First-principles data

r2SCAN run on RhPt2Zn (Cmmm), -3% biaxial strain in the (001) plane finished: density of states within about 0.2 eV of the Fermi level = 0.758 states/eV per atom, mean Fermi velocity = 5.015 10⁵ m/s, energy relative to the unstrained cell = 35.26 meV/atom, mean in-plane stress, positive in tension = -12.32 GPa
PET-MAD-S 1.6 (machine-learned potential) run on SnPb4Se2Te3 (No. 160) (remark: without LO-TO splitting) finished: highest zone-center phonon frequency = 144 cm-1
PBEsol run on lithium aluminum oxide (No. 166) finished: formation energy = -2.61 eV/atom; vs experiment: LiAlO2 (P41212): formation enthalpy -1190 kJ/mol (298 K, Kubaschewski's thermochemical tables)
N12-SX run on Ba4Ra2As3I3 (No. 2) finished: calculated band gap = 1.94 eV
PBEsol run on RbSnAs (R3m) (remark: without LO-TO splitting) finished: highest zone-center phonon frequency = 212 cm-1
PET-OMAD-S (machine-learned potential) run on TiMoSiGe (No. 25) finished: shear modulus (Hill average) = 62.01 GPa, Young's modulus (Hill average) = 162.6 GPa, Poisson's ratio (Hill average) = 0.311, longitudinal speed of sound in a polycrystal = 5.814 km/s, transverse speed of sound in a polycrystal = 3.043 km/s, elastic Debye temperature = 409.5 K
HSE03 run on zirconium carbosulfide MAX phase finished: density of states within about 0.2 eV of the Fermi level = 0.193 states/eV per atom
vdW-DF3-opt2 run on VSe (Pnma) finished: density of states within about 0.4 eV of the Fermi level = 0.843 states/eV per atom
DD-PBE0 run on rhombohedral selenium (No. 148), under an applied pressure of 4 GPa finished: calculated smallest direct gap = 1.470 eV; vs experiment: Se (P3221) at ambient pressure: smallest direct gap 1.95 eV (at an unstated temperature)
PBEsol run on Nb3C2P (No. 194) finished: bulk modulus = 266 GPa
r2SCAN run on Lu3ScB8 (No. 191), ε_biax = -1% in the (11-20) plane finished: volume = 10.7 Å³/atom
r2SCAN run on SrGa4O7 (No. 15) finished: lowest optical phonon at the zone centre (negative if imaginary) = 74.40 cm⁻¹, mean electronic relative permittivity = 3.111, long-wavelength refractive index (mean over directions) = 1.764
PBEsol run on Ca4Au4AsP3 (Imm2) finished: mean distance from P to its 3 nearest neighbours = 2.447 Å
PBEsol run on MoVSi2 (P2/m) finished: formation energy = -0.26 eV/atom
r²SCAN+SOC run on MoPt5 (No. 189) finished: formation energy = -0.16 eV/atom
r²SCANh run on scandia (No. 12) finished: calculated band gap = 5.30 eV; vs experiment: Sc2O3 (cubic, Ia-3): band gap 6.0 eV